DFT results

formula; symmetry; case; functional; remark; result; measured
RuBi₂; Fm3̄m, cubic; -; HSE06 hybrid DFT; without LO-TO splitting; highest zone-center phonon frequency 147 cm⁻¹; -
Ca₂PH; P4/nmm, tetragonal; -; DFT (PBEsol); -; "lowest optical phonon at the zone centre (negative if imaginary) 109.2 cm⁻¹; mean electronic relative permittivity 8.421; long-wavelength refractive index (mean over directions) 2.902"; -
RhSn₂; I4/mcm, tetragonal; +2% biaxial strain in the (001) plane; MACE-MPA-0 (machine-learned potential); -; "energy relative to the unstrained cell 11.23 meV/atom; mean in-plane stress, positive in tension 4.309 GPa"; -
rocksalt sodium chloride; -; +0.75% biaxial strain in the (110) plane; DFT-LDA; -; volume 21 Å³ per atom; unstrained NaCl (Fm-3m): volume 22.43 Å³/atom (diffraction)
AgIn₂Br₇; R3̄m, rhombohedral; -; r2SCAN meta-GGA; -; density of states within about 0.2 eV of the Fermi level 0.363 states/eV per atom; -
V₄Ru₈Ga₃Si; Pmmm, orthorhombic; -2% uniaxial strain along [010]; r2SCAN meta-GGA; -; "density of states within about 0.4 eV of the Fermi level 0.498 states/eV per atom; energy relative to the unstrained cell 5.723 meV/atom; uniaxial stress, positive in tension -6.917 GPa"; -
UCo₂Si₂; Fmmm, orthorhombic; -; DFT-LDA; -; net magnetic moment 0.0 μB per atom; -
CdBAsO₅; P3₁21, trigonal; -; r2SCAN meta-GGA; -; volume 11 Å³ per atom; -
AgCu₂Bi₄; R3̄m, rhombohedral; -; DFT (PBEsol); -; "density of states within about 0.2 eV of the Fermi level 0.442 states/eV per atom; shear modulus (Hill average) 14.10 GPa; Young's modulus (Hill average) 39.77 GPa; elastic constant C11 93.55 GPa; elastic constant C12 63.41 GPa; elastic constant C13 66.18 GPa"; -
LuZn₂; P6/mmm, hexagonal; -; r2SCAN+SOC; -; volume 19 Å³ per atom; -
RhPtAgAl; F-43m; -; PET-OMat-S (machine-learned potential); -; lowest optical phonon at the zone centre (negative if imaginary) 106.6 cm⁻¹; -
Ga₄C₂SSe; I4̄, tetragonal; on the lattice of Al4C2SSe; r2SCAN meta-GGA; -; "mean distance to the nearest neighbour 2.079 Å; mean distance from the Ga site to its 2 nearest neighbours 1.963 Å"; -
RuRh2In3; I4/mmm; +2.25% biaxial strain in the (001) plane, other dimensions held; PET-MAD-S 1.6 (machine-learned potential); -; "energy relative to the unstrained cell 16.64 meV/atom; mean in-plane stress, positive in tension 6.872 GPa"; -
antipolar orthorhombic zirconium dioxide; -; +0.8% biaxial strain in the (001) plane; TPSS; -; calculated band gap 3.8 eV; unstrained ZrO2 (phase not stated): band gap 5.8 eV (indirect)
Co₅Ni₃Cu₂; Amm2, orthorhombic; -; HSE06 hybrid DFT; -; net magnetic moment 1.2 μB per atom; -
Sn₂ZnSb₂; P3m1, trigonal; -; SCAN+rVV10; -; density of states within about 0.2 eV of the Fermi level 0.430 states/eV per atom; -
WMo2Se6; P-6m2; -; r2SCAN+D3(BJ); -; volume 21 Å³ per atom; -
NaCl-type gallium telluride; -; -; DFT-LDA; -; bulk modulus 62 GPa; GaTe (C2/m): bulk modulus 30 GPa (lattice constants under pressure)
TlSe-type In₀.₅Ga₀.₅Te; -; +3% uniaxial strain along [100]; r2SCAN meta-GGA; -; volume 31 Å³ per atom; -
Co₃Pt₂Cu; C2/m, monoclinic; -0.75% biaxial strain in the (001) plane; PBEsol+DMFT; -; "largest lasting moment of a d shell in the paramagnet 1.313 μB; largest instantaneous moment of a d shell 1.788 μB; mass enhancement of the quasiparticles 2.986"; -
CaB₂S₄; Cccm, orthorhombic; -; DFT (PBEsol); -; "shear modulus (Hill average) 33.58 GPa; Young's modulus (Hill average) 83.25 GPa; Poisson's ratio (Hill average) 0.239; longitudinal speed of sound in a polycrystal 6.149 km/s; transverse speed of sound in a polycrystal 3.599 km/s"; -
YRu; Pm3̄m, cubic; -; WC; -; "density of states within about 0.2 eV of the Fermi level 0.889 states/eV per atom; mean Fermi velocity 5.456 10⁵ m/s"; -
Ti4AlC2O; P-6m2; -; r2SCAN+rVV10; -; calculated band gap 0.0 eV; -
Ag₂CaI₄; C2/m, monoclinic; -; r2SCAN meta-GGA; -; bulk modulus 15 GPa; -